{"formula": "Al6PAsSb4", "sg": "P1, No. 1", "xc": "optB86b-vdW", "calculated largest gap near EF [eV]": 0.872, "calculated electronic gap between occupied and empty levels [eV]": 0.872}
{"formula": "ThCdNAs", "sg": "R-3m", "case": "neutral Cd-on-Th antisite, 32-atom cell", "xc": "HSE", "remark": "doubtful", "calculated largest gap near EF [eV]": 0.787}
{"formula": "ordered Ga0.25Al0.75N", "sg": "P-4m2, No. 115", "xc": "LDA", "calculated largest gap near EF [eV]": 3.166, "calculated electronic gap between occupied and empty levels [eV]": 3.166, "experiment": "Ga0.25Al0.75N (alloy, wurtzite, P63mc): band gap = 5.25 eV (film, 300 K, deep-UV photoluminescence)"}
{"formula": "Sr3Ga2As4", "sg": "C2/c, No. 15", "xc": "HSE", "calculated largest gap near EF [eV]": 1.354, "calculated electronic gap between occupied and empty levels [eV]": 1.354}
{"formula": "GaS", "sg": "R-3m, No. 166", "case": "Ir atom occupying a Ga lattice site, 1 in 14", "xc": "LDA", "remark": "doubtful", "calculated largest gap near EF [eV]": 0.373, "experiment": "GaS (3-layer polytype, R-3m): band gap = 2.55 eV (film, room-temperature photoluminescence)"}
{"formula": "Rb2CrF5", "sg": "P4/mmm, No. 123", "case": "Se atom occupying a F lattice site (2-fold site), 1 in 20", "xc": "HSE", "calculated largest gap near EF [eV]": 2.067, "calculated electronic gap between occupied and empty levels [eV]": 1.934, "M_tot per cell [μ_B]": 1, "largest atomic spin magnetic moment [μ_B]": 2.552}
{"formula": "K3TaNb2O9", "sg": "Pm, No. 6", "xc": "RS-DDH", "calculated largest gap near EF [eV]": 3.975, "calculated electronic gap between occupied and empty levels [eV]": 3.975}
{"formula": "Bi4Sb2Se3Te6", "sg": "P3m1, No. 156", "case": "neutral Bi vacancy (site 1 of 4), 45-atom cell", "xc": "HSE06+D3(BJ)", "remark": "doubtful: the moment doesn't fit the electron count, so bands are partly filled on this k-mesh", "calculated largest gap near EF [eV]": 0.355, "calculated electronic gap between occupied and empty levels [eV]": 0.000, "M_tot per cell [μ_B]": 2, "largest atomic spin magnetic moment [μ_B]": 0.424}